According to r2SCAN meta-GGA, ScAg2Sn (Pnma) has an enthalpy of formation of -0.2 eV per atom.
At the r2SCAN meta-GGA level, ZnS (P6422, no. 181) shows a volume per atom of 18 Å^3/atom. In the lab, ZnS (4-layer polytype, P63mc) shows a volume of 19.81 Å³/atom (diffraction).
At the r²SCAN+rVV10 level, PdNi3Sb3 (P-3m1, no. 164) shows a volume per atom of 17 Å^3/atom.
At the r2SCAN meta-GGA level, FeF4 (P21/c, no. 14) shows a max. atomic moment of 3.00 μB, a magnetisation μ0M of 0.00 T and a min(E_non-FM) − EFM of -24 meV per magnetic atom.
At the AFQMC on cohesion (with the RPA's size correction) level, BeCN2 (P21/c, no. 14) shows an AFQMC cohesive energy of 5.76 eV per atom and a fraction of the cohesive energy due to electron correlation of 36 %.
According to r²SCAN+rVV10, ZrSiTe4 (Cmc21, no. 36) has an enthalpy of formation of -0.6 eV per atom.
At the r²SCAN+D4 level, Bi2GeSe4 (R-3m) shows a crystallographic density Dx of 6.98 g/cc and a formation energy ΔEcp relative to the most competing phases of 28 meV/atom.
At the r2SCAN meta-GGA level, BiSr3O5 (P1, no. 1) shows an enthalpy of formation of -2.4 eV per atom.
According to r2SCAN meta-GGA, Ni6Ir (C2) has a volume per atom of 11 Å^3/atom.
According to r2SCAN meta-GGA, the (100) surface of ZrTa3Mn4 (Im-3m) (no spin) has a surface formation energy of 3.5 J/m^2.
At the r²SCAN+U level, MnSr3AsF5 (P63mc, no. 186) shows a crystallographic density Dx of 4.38 g/cc and a formation energy ΔEcp relative to the most competing phases of 74 meV/atom.
At the r²SCAN+rVV10 level, GeTa2O7 (Pnna, no. 52) shows an enthalpy of formation of -2.7 eV per atom.
At the r2SCAN meta-GGA level, the (100) surface of BeZnP2 (Pca21) shows a surface formation energy of 0.8 J/m^2.
According to r²SCAN+rVV10, the (100) surface of Co2Mn3SiO10(OH)2 (P2/m) has a surface formation energy of 1.3 J/m^2.
According to r²SCAN+rVV10, BiIn (Pnnm, no. 58) has a volume per atom of 36 Å^3/atom. Experiment gives BiIn (P4/nmm) a volume of 29.88 Å³/atom (diffraction).
At the r2SCAN meta-GGA level, cubic AlAs shows a net magnetization of 0.0 μB per atom.